Simulation summary

rigid-ion Morse (force field) predicts that MgZnSi2O6 in R3 has a bulk modulus B<sub>0</sub> of 194 GPa.

Measurements on Mg0.5Zn0.5O (alloy) find a band gap of 4.5 eV (film, metastable solid solution). LDA (VWN) gives a neutral vacant Zn site in ordered Mg<sub>0.5</sub>Zn<sub>0.5</sub>O in R-3m (biaxially strained by -3% in the (0001) plane ({111} in cubic notation), cell of 28 atoms) (remark: doubtful: the moment doesn't fit the electron count, so bands are partly filled on this k-mesh) a calculated largest gap near E<sub>F</sub> of 3.196 eV and a calculated HOMO-LUMO gap of 0.000 eV.

DFT-PBE gives the (100) surface of MoGeSi in Cmmm (7.0 Å film) a surface energy γ of 1.84 J/m^2.

DFT (LDA) predicts that MgCdZnCuO<sub>4</sub> in Pm has a net magnetization of 0.12 μ_B/atom.

PET-OMat-S (machine-learned potential) predicts that CdZrNi<sub>2</sub>In in Cmmm has a shear modulus (VRH average) of 33.13 GPa, an isotropic Young's modulus in the Voigt–Reuss–Hill (VRH) scheme of 89.87 GPa and a Γ-point frequency of the computational cell's topmost phonon branch of 239.1 1/cm.

DFT (LDA) predicts that a (001) surface slab of SnBi (thickness: approx. 10 Å) has a DOS near E<sub>F</sub> (about ±0.2 eV) of 0.540 states/eV per atom.

Experimentally, GaTe (P63/mmc) has a smallest direct gap of 1.45 eV (film, optical transmission). HSE06@PBE predicts that GaTe in R3m has a calculated smallest direct gap of 1.264 eV.

DFT-PBE gives a neutral vacant Au site in Au<sub>2</sub>Ag in Immm (27-site supercell, μ_Ag at the Ag-rich limit) (remark: doubtful: it includes the strain energy of another functional's geometry) an energy of formation of 0.59 eV.

DFT-PBEsol predicts that ordered MnSi<sub>0.5</sub>Ge<sub>0.5</sub>(100) in P2<sub>1</sub> (9.1-Å-thick slab) has an electron work function of 4.36 eV.

DFT-PBEsol gives SnGe2SiO8 in Pm a volume of 9.7 Å^3/atom.

DFT-PBE gives Si on the N site (next to 1 In, 2 Sc and 3 Y) in Y<sub>2</sub>ScInN<sub>4</sub> in I-4m2 (1/16 substitution) a lattice parameter a of 4.879 Å, a c-axis length of 9.571 Å, an avg. dopant–NN distance (6 neighbors) of 2.594 Å and a change in cell volume per atom of 4.760 %.

DFT-PBEsol gives Hf on the Nb site (next to 3 C and 3 N) in Nb<sub>3</sub>CN<sub>2</sub> in P-6m2 (1/12 substitution) an energy of substitution of 0.12 eV.